First-principles data

rock salt lutetium nitride | vdW-DF3-opt2 | theoretical band gap 0.00 eV; vs experiment: band gap 1.6 eV (rock-salt)
TiMn2 (P63/mmc) | AM05 | volume 12.2 Å³/atom; vs experiment: volume 13.27 Å³/atom (diffraction)
Cs2PdSe8 (I41/acd) | r²SCAN+D3 | formation energy -0.57 eV/atom
Mo2S3 (molybdenum sesquisulfide) (P21/m) | revPBE | lattice constant a 6.221 Å | lattice constant b 3.219 Å | lattice constant c 8.749 Å | cell angle β 103.08 degrees
Co2MnSn (Fm-3m) | HSEsol | formation energy -0.17 eV/atom; vs experiment: formation enthalpy -62.5 kJ/mol (give or take 0.029, at 298 K, by direct synthesis calorimetry)
Nd10OSe14 (I41/acd) | BLYP | volume 27.5 Å³/atom; vs experiment: volume 25.10 Å³/atom (293 K, diffraction)
rock salt tantalum carbide (Fm-3m) | revTPSS | volume 11.0 Å³/atom; vs experiment: volume 11.04 Å³/atom (diffraction)
NaCrSi2O6 (C2/c) | PBE | theoretical band gap 2.11 eV